At the r2SCAN, at 300 K with vibrations level, NaGa4 (I4/mmm) shows a volume at 300 K with vibrations by r2SCAN of 20.01 Å³ per atom. When NaGa4 (I4/mmm) is measured, the volume is 19.96 Å³/atom (diffraction).

According to HSE06, Sr2CaMoO6 (R3) has a calculated least direct gap of 4.25 eV. In the lab, Sr2CaMoO6 (P21/c) shows a band gap of 2.7 eV (powder, diffuse reflectance).

At the r²SCAN level, Co2Be3Si (I4/mmm) shows a formation energy of -0.28 eV/atom.

According to r²SCAN, YPd2Ge (Pnma) has a density of 8.53 g/cm³, an energy above competing phases of -27 meV/atom and a states at Fermi level of 0.34 per eV per atom.

According to r²SCAN, LaMg2Ni (Cmcm) has a formation energy of -0.21 eV/atom.

At the derived from G0W0 with the Bethe-Salpeter equation (from r2SCAN) level, antifluorite disodium selenide shows a calculated mismatch between the optical gap and 5.2 eV of 1.31 eV.

At the r2SCAN+rVV10 level, K2Ba4S5 (P2/m) shows a volume of 35.9 Å³/atom.

According to r²SCAN, CaEuAs2 (P63/mmc) has a formation energy of -1.29 eV/atom.

According to PBEsol, fully quasi-harmonic, SrAlSiN3 (P21) has a mean linear thermal expansion at 300 K in the full quasi-harmonic approximation by PBEsol of 3.8 10⁻⁶/K.

According to HSE06, nickel(II) chromate (Cmcm) has a calculated band gap of 3.08 eV.

At the HSE06 level, Bi2CuBr3 (C2/m) shows a calculated band gap of 1.21 eV.

At the r2SCAN+rVV10 level, radium dichloride (Fm-3m) shows a formation energy of -2.96 eV/atom.

At the r²SCAN level, NdCu3Ru4O12 (Im-3) shows a shear modulus of 91 GPa and a Young's modulus of 243 GPa.

At the r²SCAN level, LaCrSe3 (Cmcm) shows a formation energy of -1.57 eV/atom.

At the r²SCAN level, Chevrel-phase GdMo6Se8 shows a shear modulus of 39 GPa and a Young's modulus of 100 GPa.

According to r²SCAN, Ta4Ni2N (Fd-3m) has a magnetic moment of 0.00 μB/atom.

At the r²SCAN level, Tl2Pd3S4 (Fddd) (remark: the crystal is unstable) shows an energy given off on taking up O2 of 4.36 eV per molecule.

According to r²SCAN, Zn3MnS4 (P3m1) has a density of 3.93 g/cm³, an energy above competing phases of 11 meV/atom and a cohesive energy of 3.44 eV/atom.

According to r2SCAN+rVV10, RbMn2Cd2P3 (R3m) has a magnetic moment of 0.00 μB/atom.

According to r2SCAN+rVV10, CsMnSb (P4/nmm) has a largest atomic moment of 4.28 μB, a magnetisation of 0.00 T and a lead of parallel spins over the best other order of -239 meV per magnetic atom. As measured, it has an ordered moment of 4.31 μB (powder, for Mn, 10 K, neutron diffraction).

At the r²SCAN level, BaMg2As2 (I4/mmm) shows a volume of 25.9 Å³/atom.

At the r²SCAN level, Dy5S7 (C2/m) shows a density of 6.31 g/cm³, an energy above competing phases of 0 meV/atom and a states at Fermi level of 0.11 per eV per atom. In experiments on it, the density is 6.35 g/cm³.

At the G₀W₀@r2SCAN level, CsNaBr2 (P4/mmm) shows a calculated excess of the least direct gap over the band gap by G0W0, before the exciton of 0.17 eV.

According to PBE, GdMg7 (Cmcm) has a density of 2.79 g/cm³, an energy above competing phases of 5 meV/atom, a cohesive energy of 1.81 eV/atom and a states at Fermi level of 0.59 per eV per atom.